Q: What does optB88-vdW give for Hf5Ni (space group P4/mmm) (constrained to the Hf5Pd lattice)?
A: The calculated band gap is 0.00 eV.

Task: estimate the HISS result for B20 RuSi (uniaxial ε_[001] = +3%, ε_⊥ = 0).
Answer: calculated band gap 0.87 eV
Measurements on unstrained RuSi (P213) find a band gap of 0.26 eV (electrical transport).

Q: What does DFT-HSE06 give for AgPb2Br5 (space group C2/c)?
A: The calculated band gap is 3.04 eV.

Q: What does DFT-PBEsol give for BIrNi2Zn (space group P4/mmm)?
A: The calculated band gap is 0.00 eV.

Q: What does DFT-HSE06 give for L12 Pt3V ([001] axis strained uniaxially by -1.5%)?
A: The calculated band gap is 0.00 eV.

Task: estimate the HISS result for Al5Co2Ru3 (space group P4/mmm).
Answer: calculated band gap 0.00 eV

Q: What does evGW@r2SCAN give for BaSbO3 (space group R-3) (-2.25% biaxial strain in the (11-20) plane)?
A: The calculated band gap is 1.92 eV.
Measurements on unstrained BaSbO3 (breathing-distorted cubic perovskite, Fm-3m) find a smallest direct gap of 2.54 eV (powder, 300 K, diffuse reflectance spectroscopy).

Q: What does TASK give for Al3As2P (space group P3m1)?
A: The calculated band gap is 2.32 eV.

Task: estimate the r2SCAN0 result for ordered Mg0.375Zn0.625S0.625Se0.375 (space group P3m1).
Answer: calculated band gap 3.69 eV

Q: What does DFT-HSE06 give for ordered In0.4Al0.6Sb0.8As0.2 (space group R3m)?
A: The calculated band gap is 0.56 eV.

Q: What does DFT-HSE06 give for half-Heusler GeHfPt (space group F-43m) ((111) biaxial strain, ε = +0.8%)?
A: The calculated band gap is 1.41 eV.

Task: estimate the DFT-PBEsol result for CuSi2P3 (space group Imm2) (-1% biaxial strain in the (100) plane).
Answer: calculated band gap 0.00 eV

Task: estimate the DD-RSH-CAM result for BiI6Li2Na (space group R3).
Answer: calculated band gap 4.17 eV

Task: estimate the DFT-PBEsol result for AlB2P3 (space group P3m1) (uniaxial ε_[0001] = +1.5%, ε_⊥ = 0).
Answer: calculated band gap 0.00 eV

Task: estimate the DFT-HSE06 result for 4H-SiC (space group P63mc) (+3% biaxial strain in the (10-10) plane).
Answer: calculated band gap 2.75 eV
Experiment gives unstrained SiC (4H, P63mc) a band gap of 3.3 eV (indirect).

Task: estimate the DFT-HSE06 result for zinc-blende BP (uniaxial ε_[001] = -2.4%, ε_⊥ = 0).
Answer: calculated band gap 1.53 eV
Experimentally, unstrained BP (zinc blende, F-43m) has a band gap of 2.0 eV.